Calculated properties

monoclinic Bi2Sn6AuNi (space group #3) by PET-OMat-S (machine-learned potential) → volume 26.0 Å³/atom
trigonal Al3AgNi (space group #156), under biaxial strain of +2.4% in the (0001) plane by DFT (LDA) → volume 15.5 Å³/atom
monoclinic ordered Ta0.25Nb0.75Se2 (space group #10) by DFT (LDA) → volume 21.1 Å³/atom
orthorhombic MnNbZr (space group #74) by DFT (PBE) → volume 17.3 Å³/atom
cubic ordered Rb0.75Na0.25MgF3 (space group #229) by PET-OMat-S (machine-learned potential) → volume 13.6 Å³/atom
hexagonal ordered InGa0.5Al0.5O3 (space group #187) by DFT (LDA) → volume 11.0 Å³/atom
tetragonal ordered K0.5Na0.5MgAs (space group #99), under biaxial strain of +3% in the (100) plane by PET-OMAD-S (machine-learned potential) → volume 26.0 Å³/atom
GeSe2 (space group I-42d), +1.5% uniaxial strain along [001] by DFT (PBEsol) → volume 27.0 Å³/atom
rhombohedral Sc2O3 (scandium sesquioxide) (space group #167), 15 GPa by DFT (PBEsol) → volume 10.8 Å³/atom; vs measured: Sc2O3 (Ia-3) at ambient pressure: volume 11.96 Å³/atom (diffraction)
monoclinic AlIn2PAs2 (space group #8), 3 GPa by DFT (LDA) → volume 23.8 Å³/atom
La2MnCoGa2 (space group P4/nmm) by DFT (PBE) → volume 22.1 Å³/atom
CaF2-type platinum dialuminide by DFT (PBEsol) → volume 17.1 Å³/atom; vs measured: volume 17.20 Å³/atom (diffraction)
tetragonal Al7Pb (space group #123) by BLYP → volume 21.3 Å³/atom
rhombohedral ordered MgSn0.5Si0.5O3 (space group #146) by DFT (PBE) → volume 10.3 Å³/atom
cubic K2WCl6 (dipotassium hexachlorotungstate) (space group #225) by DFT (r2SCAN) → volume 26.1 Å³/atom
hexagonal HgSnS2 (space group #187) by rev-vdW-DF2 → volume 30.0 Å³/atom
monoclinic As3Sb (space group #6) by DFT (PBEsol) → volume 23.3 Å³/atom
rhombohedral InBNSb (space group #160) by DFT (PBEsol) → volume 17.1 Å³/atom
orthorhombic ZrSi3C2Ge2 (space group #35), 5 GPa by DFT (PBE) → volume 15.7 Å³/atom
monoclinic Mo2WTaSe8 (space group #8), ε_[010] = +1.5%, uniaxial by PBE+D3(BJ) → volume 20.3 Å³/atom
Heusler SnNi2Li by DFT (r2SCAN) → volume 13.1 Å³/atom; vs measured: volume 13.25 Å³/atom (diffraction)
L12 Au3Ag, under biaxial strain of +1.5% in the (001) plane by BLYP → volume 19.8 Å³/atom
monoclinic ordered In0.75Ga0.25Te0.375Se0.625 (space group #6), under biaxial strain of +2% in the (001) plane by r2SCAN+D3(BJ) → volume 31.5 Å³/atom
rhombohedral In4CdAs4S (space group #160) by MACE-MPA-0 (machine-learned potential) → volume 29.1 Å³/atom
trigonal Ge2InSbTe5 (space group #156), ε_[1-100] = +3%, uniaxial by rVV10 → volume 31.8 Å³/atom
orthorhombic GaB5As6 (space group #25) by r2SCAN+D3(BJ) → volume 14.8 Å³/atom
orthorhombic ordered Nb0.75Ta0.25O2 (space group #21), 8 GPa by PET-OMAD-S (machine-learned potential) → volume 11.3 Å³/atom
h-boron nitride (space group #194), under biaxial strain of +0.75% in the (0001) plane by r2SCAN+rVV10 → volume 9.0 Å³/atom; vs measured: unstrained BN (P63/mmc): volume 9.04 Å³/atom (diffraction)
rhombohedral In3Sc4N7 (space group #166), R-3m ordered phase, 14% dissimilar pairs by WC → volume 11.9 Å³/atom
hcp vanadium metal by DFT (r2SCAN) → volume 13.7 Å³/atom; vs measured: V (Im-3m): volume 13.78 Å³/atom (diffraction)
tetragonal Ga3PdSm (space group #119) by MACE-MPA-0 (machine-learned potential) → volume 18.9 Å³/atom
Fe3Ni4Hg (space group Pmmm), +0.8% biaxial strain in the (001) plane by DFT (PBE) → volume 12.5 Å³/atom